First-principles data

## (010)-oriented Ti<sub>6</sub>O surface (Cmmm), slab thickness = 12.2 Å
PBEsol results
density of states within about 0.2 eV of the Fermi energy: 1.148 states/eV per atom

## ordered Hf<sub>0.5</sub>Ti<sub>0.5</sub>Se<sub>1.5</sub>Te<sub>0.5</sub> (Pm), nanosheet, 2 layers thick
rVV10 results
cleavage energy: 0.42 J/m^2

## (110)-oriented ScZrN<sub>2</sub> surface (P4/mmm), slab thickness = 11.3 Å
PBEsol results
density of states within about 0.2 eV of the Fermi energy: 0.283 states/eV per atom

## LiMnSb (P4/nmm), Se dopant on a Sb site (Se<sub>Sb</sub>), 1/8 substitution
SevenNet-l3i5 (machine-learned potential) results
energy of substitution: -1.38 eV

## Ga<sub>7</sub>N<sub>3</sub>Sb<sub>3</sub>As (P1)
PET-OMAD-S (machine-learned potential) results
ΔE<sub>f</sub>: -0.08 eV/atom

## Fe2O3 (R-3c), Cu substituting for Fe, 1 in 16
PBEsol results
spin polarization P close to the Fermi level: -71.28 %
net spin magnetisation per cell: 17 μ_B
largest on-site spin moment: 1.054 μ_B

## (001)-oriented AgBO<sub>2</sub> surface (C2/c), slab thickness = 7.6 Å
PBEsol results
electron affinity: 4.21 eV

## Au<sub>3</sub>Cu<sub>12</sub>Zn<sub>10</sub>Ag<sub>2</sub> (C2), two solute atoms far from each other
HISS results
remark: doubtful: it includes the strain energy of another functional's geometry
E(pair) − E(isolated defects): -0.061 eV

## Ta2WGe6 (C222), Bi substituting for Ge (next to 5 Ge, 2 Ta and 3 W), 1 in 24
r2SCAN+rVV10 results
density of states within about 0.4 eV of the Fermi energy: 0.319 states/eV per atom

## Ru5Pt (P-6m2), (11-20) surface, 6.8 Å film
HSE06 results
density of states within about 0.2 eV of the Fermi energy: 0.810 states/eV per atom

## InMnBr<sub>3</sub> (Pnma)
LDA results
largest on-site spin moment: 4.767 μ_B

## ordered In<sub>0.8</sub>Al<sub>0.2</sub>P<sub>0.4</sub>As<sub>0.6</sub> (Cm), neutral In vacancy (V<sub>In</sub>) (site 1 of 4), cell size N<sub>atoms</sub> = 30
r2SCAN+rVV10 results
remark: doubtful: the moment doesn't fit the electron count, so bands are partly filled on this k-mesh
net spin magnetisation per cell: 2.131 μ_B
largest on-site spin moment: 0.349 μ_B

## (001)-oriented Cd<sub>2</sub>SiO<sub>4</sub> surface (Fddd), slab thickness = 8.9 Å
GW (G0W0 from r2SCAN) results
calculated lowest direct bandgap: 3.503 eV

## (100)-oriented U<sub>2</sub>Ni<sub>2</sub>Sn surface (P4/mbm), slab thickness = 6.7 Å
LDA results
net magnetization: 0.36 μ_B/atom

## Sn6SiO8 (F-43m), Mn substituting for Sn, 8.33% Mn
HSE06 results
a: 10.30 Å
mean distance between the dopant and its 2 nearest neighbours: 1.977 Å
relative change in volume per atom: -2.241 %

## Tl<sub>2</sub>PbZrS<sub>4</sub> (C2/c), neutral Zr antisite on the Pb site (Zr<sub>Pb</sub>), relative to the pure elements, supercell of 32 atoms
PET-OMat-S (machine-learned potential) results
energy of formation: -1.07 eV

## (001)-oriented HfMoGe surface (Pnma), slab thickness = 4.1 Å
HSE06 results
density of states within about 0.2 eV of the Fermi energy: 0.681 states/eV per atom

## Co<sub>3</sub>NiSe<sub>7</sub>S (Cm)
r2SCAN+rVV10 results
mean separation ⟨d⟩ between selenium and its 3 closest neighbors: 2.359 Å
mean separation ⟨d⟩ between sulfur and its 3 closest neighbors: 2.240 Å

## ε-InSe, nanosheet, 1L
LDA results
electron affinity: 4.63 eV
expt.: InSe (layered, R3m): electron affinity 4.45 eV (few layers)

## ordered CuIn<sub>0.5</sub>Al<sub>0.5</sub>SSe (P1)
DD-RSH-CAM results
calculated widest band gap in the vicinity of the Fermi level: 2.096 eV
calculated energy of the lowest unoccupied state relative to the highest occupied state: 2.096 eV

## ZrTaC<sub>2</sub> (R-3m), neutral C vacancy (V<sub>C</sub>) (next to 6 Ta), cell size N<sub>atoms</sub> = 32
HSE03 results
density of states within about 0.4 eV of the Fermi energy: 0.233 states/eV per atom

## Hf<sub>2</sub>ZrAgN (P4/mmm), neutral B interstitial (B<sub>i</sub>), cell size N<sub>atoms</sub> = 30
HSE06 results
density of states within about 0.4 eV of the Fermi energy: 0.335 states/eV per atom

## Ca5Ag4Zn (P4/mmm)
r2SCAN results
cell volume per atom: 24.9 Å³ per atom

## Zr5AlPb2 (I4/mcm), (101) surface, 12.3 Å film
r2SCAN results
average nearest-neighbor distance: 2.884 Å
slab thickness between the outermost nuclei: 11.17 Å
minimum atomic pair distance r<sub>min</sub>: 2.750 Å

## (110)-oriented ZrV<sub>2</sub>Ru<sub>3</sub> surface (P4/mmm), slab thickness = 6.3 Å
r2SCAN results
electron work function: 4.45 eV

## Cr3Si-type Ti<sub>3</sub>Pt, Zn dopant on a Pt site (Zn<sub>Pt</sub>), 1/8 substitution
N12 results
density of states within about 0.4 eV of the Fermi energy: 1.253 states/eV per atom

## SrAu<sub>2</sub>ZnGa (I-4m2), Cd dopant on a Ga site (Cd<sub>Ga</sub>), 1/5 substitution
AM05 results
density of states within about 0.4 eV of the Fermi energy: 0.449 states/eV per atom

## Cr3N (P6322), (11-20) surface, 4.6 Å film
PBEsol+DMFT results
calculated energy band gap: 0.00 eV

## PdAu<sub>2</sub>Sn<sub>6</sub>, thin film exposing the (100) face, thickness ≈ 10 Å, indices referred to the ordered cell
LDA results
remark: doubtful
density of states within about 0.2 eV of the Fermi energy: 0.539 states/eV per atom

## RbSb<sub>2</sub>Se<sub>4</sub> (P-1)
PBEsol results
remark: doubtful: it relaxed to a cell whose proportions differ from the given one's by over 8%
cell volume per atom: 28.8 Å³ per atom

## Zr2Cu2Si2AsP (P4mm)
LDA results
density of states within about 0.4 eV of the Fermi energy: 0.207 states/eV per atom

## (100)-oriented Hf<sub>3</sub>C<sub>2</sub>O surface (C2/m), slab thickness = 14.6 Å
r2SCAN results
surface energy per unit area: 2.66 J/m^2